DFT results

1. MnTiCaSrO₆ (Pmmm), biaxially strained by -1.5% in the (001) plane: PBEsol longest Ti–neighbour distance in the first coordination sphere 1.925 Å, out-of-plane strain normal to (001) 1.011 %
2. cubic SrSnO3 (Pm-3m): r²SCAN (remark: doubtful) cell volume per atom 13.4 Å³ per atom [lab value: SrSnO3 (Pnma): volume = 13.07 Å³/atom (diffraction)]
3. Ni₂CoMn (Pmmm), under uniaxial strain of +0.5% in the [100] direction: PBEsol calculated band-gap energy 0.00 eV
4. Ni₉PtFe₂ (Cmmm), under uniaxial strain of +0.8% in the [100] direction: EAM (force field) cell volume per atom 11.1 Å³ per atom
5. NbNaSeS (P-6m2): MS2 (remark: doubtful: it includes the strain energy of another functional's geometry) ΔH_f -1.21 eV atom⁻¹
6. ordered Si₀.₅Ge₀.₅ (P3m1), biaxially strained by +1.2% in the (0001) plane: GFN1-xTB (tight binding) strain energy 3.238 meV/atom, mean in-plane stress σ_∥ (positive = tensile) 1.839 GPa
7. CoMoZrSi₂ (I-4m2): LAK magnetic moment 0.54 μ_B/atom
8. FeTiCa₂O₆ (P4/mmm): PBE magnetic moment 0.33 μ_B/atom
9. Zr₂CaBaO₆ (I-42m), in the unit cell of BaSrZr₂O₆: LDA electron effective mass m* 0.88 m_0
10. ordered Ta₀.₅Nb₀.₅Co₂ (F-43m): PBEsol ΔH_f -0.23 eV atom⁻¹
11. hcp Ni: PBE bulk elastic modulus 196 GPa [lab value: Ni (Fm-3m): bulk modulus = 186 GPa (300 K)]
12. AlKF₄ (I-4m2): PET-MAD-S 1.6+D3(BJ) (machine-learned potential) arithmetic mean of the Voigt and Reuss shear moduli 13.58 GPa, VRH-averaged elastic modulus E 35.29 GPa, second-order elastic constant C11 55.93 GPa, second-order elastic constant C12 25.30 GPa, second-order elastic constant C13 16.88 GPa, second-order elastic constant C33 39.83 GPa
13. CdSnTeSe (Cm): SevenNet-0 (machine-learned potential) cell volume per atom 29.1 Å³ per atom
14. Ga₄Te₂SeS (P3m1): PBE+D3(BJ) calculated minimum vertical band gap 0.499 eV
15. SnSi7C8 (P3m1): r2SCAN+D3(BJ) electron effective mass m* 0.39 m_0
16. ZrHfSc₄Ba₂O₁₂ (Pm): HSE06 calculated minimum vertical band gap 5.286 eV
17. CoAuLa₂Sb₄ (P-4m2), biaxially strained by +1.5% in the (001) plane: LDA out-of-plane strain normal to (001) -2.005 %
18. AlBaBO₃F₂ (P-62c), under uniaxial strain of -1.5% in the [0001] direction: r²SCAN average lateral strain 0.257 %
19. ordered Mg₀.₅Cd₀.₅Te (R3m), biaxially strained by -3% in the (0001) plane: PBEsol lowest Γ-point phonon frequency excluding acoustic modes (imaginary reported as negative) 28.85 1/cm
20. β-cristobalite SiO₂ (I-42d), biaxially strained by -0.5% in the (001) plane: BKS (force field) (remark: doubtful) strain energy 0.150 meV/atom, mean in-plane stress σ_∥ (positive = tensile) -0.187 GPa
21. SnCa₂GeF₈ (P4mm), at 2 gigapascals: r2SCAN+rVV10 lattice parameter a 4.088 Å, c-axis length 9.425 Å, crystal density 4.464 g/cc, mean nearest-neighbour distance 2.146 Å, minimum first-shell distance around Sn 2.104 Å, longest Sn–neighbour distance in the first coordination sphere 2.192 Å
22. NaCl-type ThS: MS2 mean density of states in a window of roughly ±0.2 eV centred on E_F 0.598 states/eV per atom, ⟨v_F⟩ 6.434 10⁵ m/s
23. Fe9PtPd2 (Cmmm): PET-OMat-S (machine-learned potential) cell volume per atom 13.0 Å³ per atom
24. VRuLa₂O₆ (P4/mmm), at 7.5 gigapascals: PBE (remark: doubtful) magnetic moment 0.11 μ_B/atom
25. InB₂N₃ (R32): r2SCAN+D3(BJ) (remark: doubtful) c-axis length 29.72 Å
26. WC-type MoN, biaxially strained by -3% in the (0001) plane: PBE cell volume per atom 9.9 Å³ per atom [lab value: unstrained MoN (P63mc): volume = 10.01 Å³/atom (diffraction)]
27. MgZn2O3 (P63mc): r²SCAN (remark: doubtful: it includes the strain energy of another functional's geometry) energy difference ΔE with respect to the P3m1 arrangement having 33% dissimilar-atom pairs 0.147 meV/atom
28. Al₂GaSb₃ (I-4m2), under uniaxial strain of -1% in the [001] direction: PBEsol lattice parameter a 4.370 Å, c-axis length 18.22 Å, crystal density 4.667 g/cc, mean nearest-neighbour distance 2.659 Å, minimum first-shell distance around Al 2.664 Å, longest Al–neighbour distance in the first coordination sphere 2.666 Å
29. GaPb₃PO₇ (P6₃mc): PBE crystal density 6.822 g/cc, mean nearest-neighbour distance 1.847 Å, lattice parameter a 5.869 Å, c-axis length 13.62 Å, avg. 1NN shell distance (Pb site) 2.532 Å
30. ordered Ge₀.₅Si₀.₅C (P3m1): GW (G0W0 from PBEsol) calculated band-gap energy 2.44 eV
31. Ta₃ZrSi₈ (Amm2): SevenNet-l3i5 (machine-learned potential) lowest Γ-point phonon frequency excluding acoustic modes (imaginary reported as negative) 83.08 1/cm
32. Li₂AgF₃ (I4/mmm): PET-MAD-S 1.6 (machine-learned potential) cell volume per atom 11.7 Å³ per atom